[GFN1-xTB (tight binding)] ordered Ga0.5Al0.5P (#115): volume = 22 Å³/atom
[LDA+U] CrVO2Cl2 (#25): volume = 16 Å³/atom
[r²SCAN+rVV10] PbSb2O6 (P-31m): volume = 15 Å³/atom [expt.: volume = 14.49 Å³/atom (diffraction)]
[GGA-PBE] ordered Al1.5Ga0.5O3 (#8): volume = 10 Å³/atom
[PET-OMAD-S (machine-learned potential)] tantalum monosulfide (#187): volume = 15 Å³/atom
[revPBE] IrRh2Co9 (P-62m): volume = 12 Å³/atom
[SevenNet-l3i5+D3(BJ) (machine-learned potential)] SnSrO2 (#14): volume = 17 Å³/atom
[GGA-PBEsol] AuPTeI (#26): volume = 27 Å³/atom
[GGA-PBEsol] Co3Fe3Mn2 (#166): volume = 11 Å³/atom
[PET-MAD-S 1.6 (machine-learned potential)] delta-AuSn (#194): volume = 23 Å³/atom [expt.: volume = 22.35 Å³/atom (diffraction)]
[r²SCAN] bronze-phase titanium(IV) oxide: volume = 12 Å³/atom [expt.: TiO2 (P42/mnm): volume = 10.41 Å³/atom (diffraction)]
[GGA-PBEsol] CSi3 (#156): volume = 14 Å³/atom
[GGA-PBEsol] Si3Ge2Sn (#44): volume = 23 Å³/atom
[r²SCAN] corundum-type diindium trioxide (#167): volume = 13 Å³/atom [expt.: volume = 12.61 Å³/atom (diffraction)]
[GGA-PBE] trigonal lithium metaniobate: volume = 11 Å³/atom [expt.: volume = 10.55 Å³/atom (diffraction)]
[PET-OMAD-S (machine-learned potential)] TiGe2O6 (C2): volume = 15 Å³/atom
[GGA-PBEsol] Li3Sb (Immm): volume = 17 Å³/atom [expt.: Li3Sb (Fm-3m): volume = 17.64 Å³/atom (diffraction)]
[GGA-PBE] Ag7Ca2 (#63): volume = 21 Å³/atom
[r²SCAN] TiPN3 (#38): volume = 13 Å³/atom
[PBE+U] InGaZnO4 (Imma): volume = 12 Å³/atom
[SevenNet-l3i5 (machine-learned potential)] calcium dicarbide (#63): volume = 13 Å³/atom [expt.: CaC2 (P-1): volume = 16.32 Å³/atom (diffraction)]
[CHGNet 0.3.0 (machine-learned potential)] ordered CoGe0.5Si0.5 (#4): volume = 12 Å³/atom
[SevenNet-l3i5 (machine-learned potential)] ordered Hf0.5Ti0.5Si (#31): volume = 16 Å³/atom
[PET-OMAD-S (machine-learned potential)] TaInS2Se2 (#14): volume = 21 Å³/atom